First-principles data

Formula & Space group & Case & Method & Remark & Result & experimental value \\
\hline
CaAl$_{2}$P$_{2}$ & R-3m & - & r²SCAN+rVV10 & - & conduction-band effective mass 0.38 mₑ & - \\
α-gallium phosphate & - & - & HSE06 & - & calculated energy band gap 6.7 eV & band gap 7.1 eV \\
NaIn(CO$_{3}$)$_{2}$ & Pbcn & - & HSE06 & - & calculated energy band gap 5.6 eV & - \\
LiHfF5 & I-4 & - & r²SCAN & without LO-TO splitting & maximum zone-center phonon frequency (no LO-TO splitting) 625 cm^-1 & - \\
Ag2BaSnTe4 & I-42m & - & r²SCAN+rVV10 & - & average volume per atom 33 Å³ per atom & - \\
CaBi & P6$_{3}$/mmc & - & r²SCAN & - & average volume per atom 35 Å³ per atom & - \\
CsRuAs & P4/nmm & - & r²SCAN & - & ΔH$_{f}$ -0.4 eV per atom & - \\
K$_{2}$Si$_{3}$O$_{7}$ & R-3m & - & r²SCAN & - & calculated smallest direct gap 5.35 eV & - \\
RbB$_{2}$F$_{7}$ & P1 & - & r²SCAN+rVV10 & without LO-TO splitting & maximum zone-center phonon frequency (no LO-TO splitting) 1259 cm^-1 & - \\
Mo$_{2}$CoGa$_{2}$B$_{2}$ & Cmmm & - & r²SCAN & - & mass density 8.57 g/cc; energy above the lowest-energy combination of other phases 120 meV atom⁻¹; cohesive energy of the solid 5.13 eV per atom; total DOS at the Fermi energy 0.37 per eV per atom & - \\
InAlSiS$_{4}$ & I222 & - & r²SCAN with independent particles and HSE06's gap, where absorption reaches 1 per μm & by direct transitions alone, 0.05 eV above the indirect gap & absorption onset (α = 1 μm⁻¹) 3.58 eV & - \\
Rh$_{2}$PtSn & P4/mmm & - & r²SCAN & - & average volume per atom 15 Å³ per atom & - \\
perovskite holmium manganite & - & - & r²SCAN, Reuss's bound at 300 K & - & bulk modulus in the Reuss approximation at T = 300 K from the r2SCAN meta-GGA 168.1 GPa & - \\
NaNbO$_{2}$ & P6$_{3}$/mmc & - & HSE06 & - & calculated energy band gap 2.3 eV & - \\
HoCuAgIn & P4/nmm & - & r²SCAN & - & mass density 9.77 g/cc; total DOS at the Fermi energy 0.322 per eV per atom & - \\
ZnBe(SeCN)$_{4}$ & I-4 & - & r²SCAN, of the electrons alone, at long wavelengths & - & refractive index 1.852; birefringence 0.043 & - \\
Cd$_{2}$P$_{2}$Se$_{6}$ (cadmium phosphorus triselenide) & R-3 & - & r²SCAN+D4 & - & average volume per atom 25 Å³ per atom & - \\
LiMg$_{2}$TcN$_{4}$ & Pna2$_{1}$ & - & r²SCAN with independent particles and HSE06's gap, at long wavelengths & - & static birefringence Δn (IPA) 0.032; index of refraction n(λ → ∞) at the independent-particle level 2.41 & - \\
RaAl$_{2}$S$_{4}$ & I422 & temperature: 300 & r²SCAN & - & r2SCAN-BTE phonon thermal conductivity at 300 K, maximised over all directions 9.85 W/(m·K); average LTC at 300 K excluding isotope scattering, from r2SCAN Boltzmann transport calculations 4.61 W/(m·K); 4ph scattering rate Γ$_{4ph}$ normalised by the total rate for heat-carrying modes at 300 K (BTE with r2SCAN force constants) 9 %; Λ$_{50}$ at 300 K (phonon BTE, r2SCAN) 13.7 nm & - \\
PbZnO$_{2}$ & P4mm & - & r²SCAN, averaged at 300 K & - & ⟨m$_{h}$*⟩ 0.82 mₑ & - \\
TaSeS & P3m1 & - & r²SCAN+D4 & - & average volume per atom 21 Å³ per atom & - \\
CaAuCl$_{3}$ & P2/m & - & r²SCAN+rVV10 & - & ΔH$_{f}$ -1.7 eV per atom & - \\
HgCl$_{2}$·H$_{2}$O & P2$_{1}$ & - & r²SCAN+rVV10 & - & ΔH$_{f}$ -0.9 eV per atom & - \\
Ba$_{4}$Hg$_{2}$P & P4/mmm & - & r²SCAN & - & mass density 6.27 g/cc; cohesive energy of the solid 2.50 eV per atom & - \\